Calculated properties

BEEF-vdW predicts that CsTi3Bi5 in P6/mmm, hexagonal has a magnetic moment of 0.00 Bohr magnetons per atom.
BEEF-vdW, Reuss's bound, as under hydrostatic pressure gives triclinic CuWO4 a B_0 of 38 GPa. When it is measured, the bulk modulus is 139 GPa (triclinic cuproscheelite, high-pressure powder x-ray diffraction).
HSEsol gives CdI2-type VCl2 an a of 3.539 angstrom and a lattice parameter c of 6.325 angstrom. When VCl2 (P-3m1) is measured, a = 3.6, c = 5.83 Å (CdI2 type, X-ray powder diffraction).
DFT-LDA predicts that rock-salt NaCl has a V/N of 20.4 Å³/atom. Measurements on it find a volume of 22.43 Å³/atom (298 K, diffraction).
AM05 gives Rh2TiSn in I4/mmm, tetragonal a formation energy of -0.76 eV per atom.
HSE06 hybrid DFT predicts that K3SmAs2S8 in C2/c, monoclinic (geometry: r2SCAN-rVV10) (remark: 4f levels left out) has a calculated VBM–CBM gap of 2.76 eV. Measurements on it find a band gap of 2.2 eV (UV/vis/NIR spectroscopy).
vdW-DF3-opt2 gives magnetite (Fe3O4) in Fd-3m, cubic a magnetic moment of 0.57 Bohr magnetons per atom. In experiments on it, the saturation moment per atom is 0.586 μB (magnetite, 0 K).
r2SCAN+D4 gives CsAg5Te3 in P42/mnm, tetragonal an a of 14.679 angstrom and a lattice parameter c of 4.564 angstrom. In experiments on CsAg5Te3 (P42/mnm), a = 14.672, c = 4.601 Å (diffraction).
rev-vdW-DF2 predicts that B2 LaMg in Pm-3m, cubic has a V/N of 30.5 Å³/atom. Experimentally, it has a volume of 31.29 Å³/atom (diffraction).
vdW-DF3-opt2 predicts that CsSCN in Pnma has a B_0 of 16 GPa. Experiment gives it a bulk modulus of 13.2 GPa (adiabatic).
r2SCAN+rVV10 with independent particles and HSE06's gap, where absorption reaches 1 per μm predicts that chalcopyrite CuGaTe2 in I-42d (on the r2SCAN+rVV10 structure) has a calculated optical energy gap of 1.45 eV. Experiment gives it a band gap of 1.23 eV (chalcopyrite).
DFT (PBE) gives gamma′-Fe4N in Pm-3m, cubic a magnetic moment of 1.98 Bohr magnetons per atom. Experiment gives it a net moment of 1.77 μB/atom (from magnetisation measurements).
revPBE predicts that kotoite-type Ni3(BO3)2 has a high-frequency dielectric constant ε_∞ of 6.10.
PBEsol, harmonic, on the crystal relaxed again in that gives SbSeI in Pnma, orthorhombic a highest vibrational frequency at Γ including longitudinal-transverse optical splitting of 211 cm^-1.
HSE06 hybrid DFT gives EuCd2P2 in P-3m1, trigonal a Eu spin magnetic moment m_s of 6.91 μB.
r2SCANh predicts that Cu3Au-type PdAu3 has a V/N of 16.8 Å³/atom.
B3LYP predicts that CsNbB2O6 in Pmn21, orthorhombic has an a of 7.595 angstrom, a lattice parameter b of 4.083 angstrom and a lattice parameter c of 9.857 angstrom. Experimentally, it has a = 7.527, b = 3.988, c = 9.717 Å (diffraction, on the paper's own axes).
BEEF-vdW predicts that monoclinic LiBO2 has a V/N of 9.9 Å³/atom. When LiBO2 (P21/c) is measured, the volume is 9.26 Å³/atom (diffraction).
LAK predicts that V4O7 in P-1, triclinic has a magnetic moment of 0.55 Bohr magnetons per atom.
G0W0@PBE gives Cs2Hg3I8 in Cm, monoclinic (geometry: r2SCAN-rVV10) a calculated minimum direct band gap of 3.02 eV.
LC-ωPBE predicts that Bi2Hg3S2Cl8 in C2/m, monoclinic (geometry: r2SCAN-rVV10) has a calculated minimum direct band gap of 9.03 eV. Experiment gives it a band gap of 3.26 eV (optical measurement).
optB86b-vdW gives BaV6O11 in P63/mmc, hexagonal a magnetic moment of 0.07 Bohr magnetons per atom.
revPBE+D3 gives WAl4 in Cm, monoclinic an a of 5.192 angstrom, a lattice parameter b of 17.507 angstrom, a lattice parameter c of 5.141 angstrom and a ∠(a, c) of 99.66 deg.
r2SCAN+D4 predicts that MnSiO3 clinopyroxene has a Mn spin magnetic moment m_s of 4.17 μB.
BLYP gives Ba6BiB3S12 in P21/c (remark: it relaxed far from the starting structure) a calculated minimum direct band gap of 2.48 eV.
r2SCANh gives Li2GeO3 in Cmc21, orthorhombic (remark: without LO-TO splitting) a top zone-centre optical mode of 825 cm^-1.
revTPSS predicts that chalcopyrite AgInS2 in I-42d, tetragonal has a V/N of 24.7 Å³/atom. Experiment gives it a volume of 24.16 Å³/atom (diffraction).
revPBE+D3 gives BaTm2ZnO5 in Pnma, orthorhombic a high-frequency dielectric constant ε_∞ of 4.48.
DFT (PBE) gives rhombohedral S in R-3 (remark: it relaxed far from the starting structure) a V/N of 33.3 Å³/atom. In experiments on S (R-3), the volume is 23.56 Å³/atom (183 K, diffraction).
r2SCAN+D3 gives rock-salt UN a V/N of 14.6 Å³/atom. Experimentally, UN (Fm-3m) has a volume of 14.56 Å³/atom (diffraction).
HSEsol predicts that CaSi2B2O8 in Pnma, orthorhombic has a calculated VBM–CBM gap of 7.65 eV.
r2SCANh predicts that 1T-TiTe2 in P-3m1, trigonal has a calculated VBM–CBM gap of 0.00 eV. As measured, TiTe2 (P-3m1) has a band gap of 0 eV (metallic, no gap).